First-principles data

CsLiTl2Br8 in R32 by r2SCAN+rVV10 => volume 34 Å³/atom
Ba2Pd3P in Pmm2 by DFT (r2SCAN) => volume 25 Å³/atom
CaAg8In4 in I4/mmm by DFT (r2SCAN) => volume 20 Å³/atom
RbNaTaBr6 in P-31c by r2SCAN+rVV10 => volume 35 Å³/atom
MgAgAs-type LuPtSb by DFT (r2SCAN) => volume 23 Å³/atom
Zr3CBi in Cmcm by DFT (r2SCAN) => volume 20 Å³/atom
CeCuSb2 in P4/nmm by DFT (r2SCAN) => volume 24 Å³/atom
Sc4Zr3TaN8 in R-3m by DFT (r2SCAN) => volume 11 Å³/atom
Ce2Sn5 in Cmmm by DFT (r2SCAN) => volume 27 Å³/atom
Sc4Ag in C2/m by DFT (r2SCAN) => volume 23 Å³/atom
MgSn4 in I4/mmm by DFT (r2SCAN) => volume 29 Å³/atom
Ca2GaVO6 in P21/c by DFT (r2SCAN) => volume 11 Å³/atom
Cs2KYF6 in Fm-3m by DFT (r2SCAN) => volume 21 Å³/atom; vs measured: volume = 21.06 Å³/atom (diffraction)
La6CuGa in I4/mmm by DFT (r2SCAN) => volume 32 Å³/atom
Sr2CuFeO6 in P4/mmm by r2SCAN+U => volume 11 Å³/atom
KBaEuWO6 in F-43m by DFT (r2SCAN) => volume 15 Å³/atom
HfAuAl in F-43m by DFT (r2SCAN) => volume 20 Å³/atom
Mg8IrBi2 in C2/m by DFT (r2SCAN) => volume 23 Å³/atom
Sn4TeSeS2 in P2/m by r2SCAN+rVV10 => volume 27 Å³/atom
Ni6PtB3 in P21/m by DFT (r2SCAN) => volume 10 Å³/atom
RbCu2TaSe4 in Ama2 by r2SCAN+rVV10 => volume 26 Å³/atom; vs measured: volume = 26.66 Å³/atom (diffraction)
trilithium heptaphosphide in P2_12_12_1 by DFT (r2SCAN) => volume 20 Å³/atom
V2AuSn in I4/mmm by DFT (r2SCAN) => volume 17 Å³/atom
Ce8Re13B12 in R-3m by DFT (r2SCAN) => volume 14 Å³/atom
SrGa3CmO7 in Cmm2 by DFT (r2SCAN) => volume 14 Å³/atom
YMnPdSi2 in I-4m2 by DFT (r2SCAN) => volume 17 Å³/atom
Hf2NiRu in P4/mmm by DFT (r2SCAN) => volume 16 Å³/atom
Cs2RbTlI4 in P2/m by r2SCAN+rVV10 => volume 51 Å³/atom
AlHSe in Pnnm by r2SCAN+rVV10 => volume 19 Å³/atom
TiVW2 in F-43m by DFT (r2SCAN) => volume 15 Å³/atom
SrCaHfSnO6 in F-43m by DFT (r2SCAN) => volume 13 Å³/atom
Sr2ScSbO6 in C2/m by DFT (r2SCAN) => volume 13 Å³/atom